hexagonal ordered BaZnSi0.5Sn0.5 (No. 187); DFT-LDA (remark: doubtful: it includes the strain energy of another functional's geometry); formation energy -0.42 eV/atom
Pt3Al (P4/mbm), Li substituting for Al, 1 in 8; r2SCAN meta-GGA; density of states within about 0.4 eV of the Fermi level 0.558 states/eV per atom
Ga3AlN4 (R3m), neutral Al-on-Ga antisite (site 2 of 3), 32-atom cell; TASK; calculated widest gap near the Fermi level 3.451 eV; calculated gap between filled and empty levels 3.451 eV; vs observed: Al0.25Ga0.75N (alloy): optical gap = 4.2 eV (film, nanostructure, 10 K, approximate absorption edge, waveguide layer in GaN quantum dot heterostructure, photoluminescence excitation)
PbSn5Se6 (C2/m), neutral Sn vacancy (site 3 of 3), 36-atom cell, from the pure elements; DFT (PBEsol); formation energy 0.92 eV
trigonal Pd2Ni2AgIn5 (No. 156), neutral vacancy on the indium sublattice (V_In) (site 4 of 5), 30-atom supercell, elemental reference states; DFT-LDA (remark: doubtful: it includes the strain energy of another functional's geometry); formation energy 2.46 eV
monoclinic SnSi6C(010) surface (No. 8), t_film = 5.5 Å; TPSS (remark: doubtful: it includes the strain energy of another functional's geometry); surface energy 0.95 J/m2
AgTaO3 (P4/mbm), (100) surface, 11.0 Å film; r2SCAN meta-GGA; calculated smallest direct gap 2.829 eV
tetragonal Al2MoO6(001) surface (No. 136), t_film = 17.1 Å; HSE06 hybrid DFT; ionization energy 6.14 eV
La5GaSe4 (I4/m), (100) surface, 19.2 Å film; DFT (PBEsol); calculated band gap 0.00 eV
trigonal BaCa2P2 (No. 164); DFT-LDA; volume 29.0 Å³/atom
hexagonal Ti3Ir2Zn3 (No. 189); MACE-MPA-0 (machine-learned potential); bulk modulus 114 GPa
tetragonal Ag3InAl2Se6 (No. 82); DFT (PBEsol); shear modulus (Hill average) 16.70 GPa; Young's modulus (Hill average) 45.77 GPa; elastic constant C11 74.88 GPa; elastic constant C12 52.25 GPa
Zr2AgZn6 (P6/mmm), neutral Zr vacancy, 27-atom cell, from the pure elements; SevenNet-l3i5 (machine-learned potential); formation energy 1.72 eV
trigonal Ti10Si7 (No. 162), neutral silicon self-interstitial (Si_i), in the silicon-rich limit, using a cell of 34 atoms; HSE06 hybrid DFT (remark: doubtful: it includes the strain energy of another functional's geometry); formation energy -0.46 eV
orthorhombic RhPt2Zn (No. 65), nickel incorporated on the rhodium sublattice (Ni_Rh), 1 in every 8 substituted; r2SCAN meta-GGA; lattice constant a 5.519 Å; lattice constant b 7.525 Å; lattice constant c 2.746 Å; mean distance from the doped site to its 12 nearest neighbours 2.705 Å; change in volume per atom -0.672 %
orthorhombic Y3NbO7 (No. 20), neutral vacancy on the niobium sublattice (V_Nb), supercell of 44 atoms; WC; calculated widest gap near the Fermi level 2.408 eV; calculated gap between filled and empty levels 0.000 eV
half-Heusler ZrRuSb, lead incorporated on the antimony sublattice (Pb_Sb), 25% Pb-doped; LDA (VWN); density of states within about 0.4 eV of the Fermi level 1.146 states/eV per atom
orthorhombic Fe6B2Ge (No. 71), aluminum incorporated on the boron sublattice (Al_B) (next to 1 B and 8 Fe), 1 in every 8 substituted; PBEsol+DMFT; largest lasting moment of a d shell in the paramagnet 1.550 μB; largest instantaneous moment of a d shell 2.200 μB
SiSbTe2S (P1); rev-vdW-DF2; mean distance from S to its nearest neighbour 2.156 Å
monoclinic Ga2AlAsSb2 (No. 6), neutral vacancy on the gallium sublattice (V_Ga) (site 4 of 4), 24-atom supercell, elemental reference states; PET-OMat-S+D3(BJ) (machine-learned potential); formation energy 2.21 eV
rhombohedral Mn3SiGe (No. 166); r2SCAN meta-GGA; density 6.121 g/cm³; mean distance to the nearest neighbour 2.496 Å; lattice constant a 5.105 Å; lattice constant c 19.15 Å; mean distance from Ge to its 6 nearest neighbours 2.515 Å; mean distance from Si to its 6 nearest neighbours 2.544 Å
tetragonal RuRh2Pd(110) surface (No. 123), t_film = 3.8 Å; mTASK; work function 4.47 eV
delafossite silver aluminate (No. 166), gallium incorporated on the silver sublattice (Ga_Ag), 1 in every 7 substituted; revTPSS; calculated widest gap near the Fermi level 1.091 eV; calculated gap between filled and empty levels 1.091 eV; vs observed: undoped AgAlO2 (R-3m): optical gap = 3.6 eV (powder, diffuse reflectance)
orthorhombic InAl5P6 (No. 21), neutral indium-on-phosphorus antisite defect (In_P) (next to 4 Al), supercell of 24 atoms; r2SCAN meta-GGA (remark: doubtful: the moment doesn't fit the electron count, so bands are partly filled on this k-mesh); calculated widest gap near the Fermi level 0.380 eV; calculated gap between filled and empty levels 0.000 eV
monoclinic MgBiS2Br(100) surface (No. 12), t_film = 12.6 Å; HSE06 hybrid DFT; calculated smallest direct gap 2.141 eV
TiSi3O8 (P3), neutral O vacancy (site 4 of 4), 36-atom cell, from the pure elements; HSE06 hybrid DFT; formation energy 5.60 eV
monoclinic Cu2ZrS3(001) surface (No. 12), t_film = 6.4 Å; HSE06 hybrid DFT; calculated smallest direct gap 1.432 eV
monoclinic ordered MgTe0.25S0.75 (No. 8); DFT (PBEsol); shear modulus (Hill average) 15.08 GPa; Young's modulus (Hill average) 41.10 GPa; highest zone-centre vibration of the computed cell 342.8 cm⁻¹; energy of mixing from MgTe and MgS in the P63mc structure 44.04 meV/atom; Poisson's ratio (Hill average) 0.363; longitudinal speed of sound in a polycrystal 5.115 km/s
SrTa4O11 (P6322), Pb substituting for Ta (site 2 of 2), 1 in 8; r2SCAN meta-GGA; lattice constant a 6.348 Å; lattice constant c 12.40 Å; mean distance from the doped site to its 6 nearest neighbours 2.131 Å; change in volume per atom 2.345 %
hexagonal SrPd6Sb4 (No. 187), neutral palladium-on-antimony antisite defect (Pd_Sb) (9-fold site), 33-atom supercell, elemental reference states; r2SCAN meta-GGA; formation energy 1.90 eV
orthorhombic ordered PbS0.5Se0.25Te0.25 (No. 25), bismuth incorporated on the tellurium sublattice (Bi_Te), 1 in every 4 substituted; vdW-DF3-opt2 (remark: doubtful: it includes the strain energy of another functional's geometry); substitution energy 1.38 eV
trigonal CaScCu2Ge2 (No. 164); vdW-DF3-opt1 (remark: doubtful: it includes the strain energy of another functional's geometry); formation energy -0.62 eV/atom